As measured, MgS (Fm-3m) has a volume of 17.61 Å³/atom (diffraction). We ran r2SCAN+rVV10 on MgS (F-43m) and found that its cell volume per atom is 22.5 Å³ per atom.
We ran r2SCAN+rVV10 on Na2Pb3S4 (C2/c) and found that its E_form is -0.77 eV atom⁻¹.
When the (11-1) surface of SrZnSn2 (P21/m) is calculated with r²SCAN, the E_surf is 0.55 J/m2.
In the lab, Na2PdP2O7 (C2/c) shows a volume of 12.96 Å³/atom (diffraction). When Na2PdP2O7 (C2/c) is calculated with r2SCAN+rVV10, the cell volume per atom is 12.6 Å³ per atom.
When ZrFe5Si3 (P4/mmm) is calculated with r²SCAN, the net magnetization is 0.00 μ_B/atom.
When Sc2SnSb (R-3m) is calculated with r²SCAN, the E_form is -0.78 eV atom⁻¹.
When Th2PdSi3 (Fmmm) is calculated with r²SCAN, the G is 74 GPa and the tensile modulus is 187 GPa.
We ran r2SCAN+rVV10 on SnGeTe2 (R-3m) (remark: the crystal is unstable) and found that its reaction energy for loss of solid Te is -0.01 eV per Te atom.